First-principles data

r2SCAN+D3(BJ) run on In3GaTeSe3 (Pm), -1.5% biaxial strain in the (001) plane finished: me* = 0.14 mₑ
DFT-PBE run on wurtzite ZnTe (P63mc) finished: computed Eg (direct) = 1.138 eV; vs experiment: ZnTe (P63mc): band gap 2.3 eV (nanostructure, micro-photoluminescence of single nanowires at room temperature)
SevenNet-0 (machine-learned potential) run on Mg5Sn2O7 (C2/m) finished: lowest zone-center optical phonon frequency (negative if imaginary) = -72.92 cm⁻¹
DFT-r2SCAN run on AuBe (Pm-3m) finished: volume = 12.8 Å3/atom; vs experiment: AuBe (P213): volume 12.71 Å³/atom (diffraction)
PET-OMat-S (machine-learned potential) run on BiTiO3 (Pm-3m) finished: lowest zone-center optical phonon frequency (negative if imaginary) = -86.07 cm⁻¹
DFT-PBE run on Ti4CrC5 (R-3m) finished: unit-cell edge length a = 3.023 angstrom, cell parameter along the c axis = 37.07 angstrom, calculated density = 5.152 g/cm³, average distance from each atom to its closest neighbor = 2.128 angstrom, smallest first-neighbour distance of chromium = 2.075 angstrom, longest Cr–neighbour distance in the first coordination sphere = 2.075 angstrom
DFT (LDA) run on Cs2CdSe2O6 (R-3m), +0.75% biaxial strain in the (10-10) plane finished: unit-cell edge length a = 5.738 angstrom, cell parameter along the c axis = 20.31 angstrom, calculated density = 5.401 g/cm³, average distance from each atom to its closest neighbor = 2.014 angstrom, smallest first-neighbour distance of cadmium = 2.299 angstrom, longest Cd–neighbour distance in the first coordination sphere = 2.314 angstrom; vs experiment: unstrained Cs2CdSe2O6 (R-3m): a = 5.825, c = 20.801 Å (298 K, diffraction)
PET-OMAD-S (machine-learned potential) run on In7PAs3Sb3 (Imm2), ε_biax = -1% in the (001) plane finished: volume = 30.2 Å3/atom
DFT (LDA) run on VZn2Al (P4/mmm) finished: volume = 13.1 Å3/atom
r2SCAN+rVV10 run on Pb3Ga8 (Immm) finished: volume = 22.1 Å3/atom
vdW-DF run on IrCoNiSi6 (P3m1) finished: DOS within ~0.2 eV of EF = 0.236 states/eV per atom
DFT-PBE run on CdZnS2 (P-4m2), at a pressure of 1.5 GPa finished: me* = 0.16 mₑ